CdHgI4 (C2/m); PBE+D3(BJ) (remark: doubtful); mean electronic relative permittivity 6.118; long-wavelength refractive index (mean over directions) 2.474
VW2Ge3Si3 (I4mm); MS2 (remark: doubtful: it includes the strain energy of another functional's geometry); energy of formation -0.16 eV per atom
ZrS2, sheet; WC; electron affinity 5.35 eV
Mo2SSe3 (P3m1), +2.4% uniaxial strain along [0001]; PET-OMAD-S+D3(BJ) (machine-learned potential); volume 18.4 Å³ per atom
manganese iron gallium fluoride (MnFeGa₂F₁₀) (C2/m); LDA (remark: doubtful: the gap is so narrow that the bands may be crossed or inverted); calculated band gap 0.04 eV
AlB₅N₆ (P-62m), under an applied pressure of 0.5 GPa; PBE+D3(BJ); change in volume -1.553 %
iridium zinc aluminum boride (Ir₄ZnAlB₄) (C2/m); GGA-PBEsol; density of states within about 0.2 eV of the Fermi level 0.212 states/eV per atom
Na₂CdPb intermetallic (F-43m); GGA-PBEsol (remark: doubtful); mean Fermi velocity 7.448 10⁵ m/s
Sn₂GeSiO₈ (Pm), (001) plane strained biaxially by +1.5%; rigid-ion Morse (force field); energy relative to the unstrained cell 5.246 meV/atom; mean in-plane stress, positive in tension 5.312 GPa
AuAgPb₃ intermetallic (C2), -4.5% uniaxial deformation along [001]; GGA-PBEsol; volume 25.2 Å³ per atom
scandium yttrium aluminum oxide (Sc₂YAlO₆) (R3); RPBE; mean electron mass 3.67 electron masses
Ag2In (P63/mmc); GGA-PBE; volume 19.8 Å³ per atom
La2YLuO6 (P3m1), +1.5% uniaxial strain along [11-20], other dimensions held; revPBE (remark: doubtful); mean electron mass 1.84 electron masses
colquiriite-type LiCaCrF₆, under +6.75% shear between [1-100] and [0001]; PBE+U; largest spin moment on one atom 2.892 μB
ruthenium niobium oxide (RuNbO₄) (Cmmm), under +2.25% shear between [100] and [001]; GGA-PBE; density of states within about 0.2 eV of the Fermi level 0.570 states/eV per atom; spin polarisation near the Fermi level -44.55 %; largest spin moment on one atom 0.801 μB; energy relative to the unstrained cell 1.959 meV/atom; shear stress 2.433 GPa
Zn2PI (P3m1); MACE-MPA-0+D3(BJ) (machine-learned potential); energy of formation -0.37 eV per atom
SiGe5N8 (I-4), +1.5% biaxial strain in the (001) plane; LAK; mean electron mass 0.26 electron masses
AgAl₄ intermetallic (P-6m2); GGA-PBE; density of states within about 0.2 eV of the Fermi level 0.366 states/eV per atom
lithium zinc fluoride (LiZnF₃) (Cmcm), under an applied pressure of 8 GPa; GGA-PBE; longest distance from F to its first shell of neighbours 2.051 Å; change in volume -9.960 %
strontium titanium hafnium oxide (SrTi₂HfO₆) (R32); vdW-DF-cx (remark: doubtful: it includes the strain energy of another functional's geometry); energy of formation -3.23 eV per atom
As₂CoNiO₆ (P4mm); GGA-PBEsol; net moment 0.13 μB per atom
Zn₅Se₂Te₃ (R3m), (0001) plane strained biaxially by -2.4%; GGA-PBEsol; volume 24.9 Å³ per atom
Si2N2O (Cmc21), -3% biaxial strain in the (001) plane; GGA-PBEsol (remark: without LO-TO splitting); top optical phonon 1077 cm⁻¹
scandium nitride (ScN) (Fm-3m), constrained to the InN lattice; GGA-PBEsol (remark: doubtful: the gap is so narrow that the bands may be crossed or inverted); calculated smallest direct gap 0.975 eV [experimental value: unstrained ScN (rock-salt, Fm-3m): smallest direct gap = 2.1 eV]
GeSi₃ (P-6m2), (11-20) plane strained biaxially by +1.5%; optB88-vdW (remark: without LO-TO splitting); top optical phonon 473 cm⁻¹ [experimental value: Si0.75Ge0.25 (diamond-type random alloy, Fd-3m): highest zone-centre phonon = 502 cm⁻¹ (film, 300 K, Raman scattering)]
NaInPI (R3m); optB88-vdW; calculated smallest direct gap 1.166 eV
tantalum niobium phosphide (TaNbP₂) (Imm2), biaxially strained by -3% in the (010) plane, cell otherwise fixed; r²SCAN; lowest optical phonon at the zone centre (negative if imaginary) 174.8 cm⁻¹
InN (F-43m); LDA; energy of formation -0.20 eV per atom [experimental value: InN (P63mc): formation enthalpy = -4.8 kcal/mol, or -0.104 eV/atom (298 K)]
ZrSi (Cmmm); r²SCAN; density of states within about 0.2 eV of the Fermi level 0.406 states/eV per atom
hcp Co (P63/mmc), +0.8% biaxial strain in the (0001) plane; PW91; density of states within about 0.2 eV of the Fermi level 0.904 states/eV per atom; spin polarisation near the Fermi level -64.59 %; largest spin moment on one atom 1.564 μB; energy relative to the unstrained cell 2.002 meV/atom; mean in-plane stress, positive in tension 3.641 GPa [experimental value: unstrained Co (P63/mmc): ordered moment = 1.72 μB (for Co, 0 K, neutron diffraction)]
CaMg2Bi2 (P-3m1), +3% uniaxial strain along [0001], other dimensions held; GGA-PBEsol; mean electron mass 0.04 electron masses
beta-Si₃N₄, (0001) plane strained biaxially by -2%; PET-OMat-S+D3(BJ) (machine-learned potential); volume 10.1 Å³ per atom [experimental value: unstrained Si3N4 (P63/m): volume = 10.40 Å³/atom (295 K, diffraction)]